Simulation summary

tetragonal ordered PbSe0.4Te0.6(100) surface (space group I4/mmm), 8.9 Å film | HSE12 | calculated smallest valence-to-conduction band gap at the same k-point 1.530 eV
hexagonal dipotassium ditelluride (KTe) (space group P6_3/mmc), (11-20)-oriented surface, 8.3 Å film | HSE | calculated smallest valence-to-conduction band gap at the same k-point 1.577 eV
tetragonal MgGa2GeN4(100) surface (space group I-42m), 6.9 Å film | HSE | calculated smallest valence-to-conduction band gap at the same k-point 0.842 eV
K2MgGeSe4, (100) film, about 12 Å thick (on the ordered crystal's own axes), with Te for the outermost Se | HLE17 | calculated smallest valence-to-conduction band gap at the same k-point 1.843 eV
rhombohedral GaAl3BAs5 (space group R3m) | DFT-LDA | calculated smallest valence-to-conduction band gap at the same k-point 0.206 eV
orthorhombic SnSTe(110) surface (space group Imma), 8.3 Å film | r²SCAN (remark: doubtful: this method may have relaxed the cell to another structure than the given one) | calculated smallest valence-to-conduction band gap at the same k-point 0.758 eV
Cs2TlSb (space group Imm2) | HSE | calculated smallest valence-to-conduction band gap at the same k-point 0.927 eV
cubic K2NaRhF6(110) surface (space group Fm-3m), 5.9 Å film | HISS | calculated smallest valence-to-conduction band gap at the same k-point 5.737 eV
In2PbF4 (space group I4/mmm), sheet, 2 layers | HSE | calculated smallest valence-to-conduction band gap at the same k-point 2.436 eV
monoclinic ordered Sr0.5Ca0.5O2(010) surface (space group C2/m), 4.7 Å film | HSE | calculated smallest valence-to-conduction band gap at the same k-point 3.739 eV
monoclinic aluminum thiophosphate (AlPS4) (space group C2/m), sheet, 3 layers | HSE06+D3 | calculated smallest valence-to-conduction band gap at the same k-point 3.328 eV
orthorhombic CaPtH4(100) surface (space group Immm), 5.8 Å film | HSE | calculated smallest valence-to-conduction band gap at the same k-point 2.361 eV
barium hexafluoronickelate(IV) (BaNiF6), (11-20) film, about 11 Å thick | HSE | calculated smallest valence-to-conduction band gap at the same k-point 3.691 eV
hexagonal ordered BaAgAs0.5Sb0.5(11-20) surface (space group P-6m2), 4.7 Å film | HISS | calculated smallest valence-to-conduction band gap at the same k-point 1.568 eV
Sr2GaSbP (space group P21/m), (010) surface, 8.8 Å film | HSE | calculated smallest valence-to-conduction band gap at the same k-point 1.233 eV
PbSnSSe (space group R3m), (11-20) surface, 6.3 Å film | DFT-LDA (remark: doubtful: the cells may differ in a second way, such as a distortion that only some of them made, so their differences needn't come from the stated change) | calculated smallest valence-to-conduction band gap at the same k-point 0.769 eV
monoclinic ordered Hf0.5Zr0.5Se1.5Te0.5 (space group C2/m) | HISS | calculated smallest valence-to-conduction band gap at the same k-point 0.643 eV
orthorhombic HfSnS4 (space group Pmc2_1), sheet, 2 layers | HSE06+D3 | calculated smallest valence-to-conduction band gap at the same k-point 1.958 eV
monoclinic lutetium orthovanadate (LuVO4) (space group P2/c) | HSE | calculated smallest valence-to-conduction band gap at the same k-point 3.534 eV; vs observed: LuVO4 (I41/amd): band gap 3.8 eV (single crystal)
hexagonal RbMo3Se3(0001) surface (space group P6_3/m), 4.5 Å film | HSE | calculated smallest valence-to-conduction band gap at the same k-point 0.694 eV
monoclinic In2Po5 (space group C2/m), sheet, 2 layers | HSE12 | calculated smallest valence-to-conduction band gap at the same k-point 1.566 eV
triclinic lithium cadmium borate (LiCdBO3) (space group P-1), (110)-oriented surface, 8.8 Å film | HSE | calculated smallest valence-to-conduction band gap at the same k-point 3.948 eV
BeGeN2 (space group Pna21), (010) surface, 5.9 Å film | HISS+SOC | calculated smallest valence-to-conduction band gap at the same k-point 4.556 eV; vs observed: bulk BeGeN2 (Pmc21): band gap 4.9 eV (powder, diffuse reflectance)
trigonal TiMo2SiC4(11-20) surface (space group P3m1), 5.0 Å film | HSE | calculated smallest valence-to-conduction band gap at the same k-point 0.302 eV